| crystal | space group | case | method | result | measured |
|---|---|---|---|---|---|
| MoN2W | P3m1, #156 | -1.5% biaxial strain in (10-10), no Poisson relaxation | LDA | density of states within about 0.2 eV of the Fermi energy 0.327 states/eV per atom | - |
| PTa | I4_1md, #109 | -2.4% axial strain in the [100] direction | r2SCAN | calculated electronic band gap 0.0 eV | unstrained PTa (I41md): band gap = 0 eV (metallic, no gap) |
| AlInPSb | Pmm2, #25 | +2.4% axial strain along [001] at fixed cross-section | PBE | calculated electronic band gap 0.2 eV | - |
| BN | Fmm2, #42 | -1% axial strain in the [010] direction | vdW-DF-cx | lowest optical phonon frequency at Γ (imaginary shown as negative) 700.6 cm^-1 | - |
| CuIn3Ni | P3m1, #156 | -1.5% axial strain along [1-100] at fixed cross-section | PET-OMat-S (machine-learned potential) | strain energy per atom 1.517 meV/atom; uniaxial stress (tension positive) -1.754 GPa | - |
| PtSe4W | P2/m, #10 | at 1 GPa | LDA | density of states within about 0.2 eV of the Fermi energy 0.552 states/eV per atom | - |
| ZrTi3Si4 | Pm | - | MS2 | density of states within about 0.2 eV of the Fermi energy 0.280 states/eV per atom | - |
| L12 CdPt3 | - | - | r2SCAN | density of states within about 0.2 eV of the Fermi energy 0.930 states/eV per atom; average electron speed at the Fermi level 4.222 10⁵ m/s | - |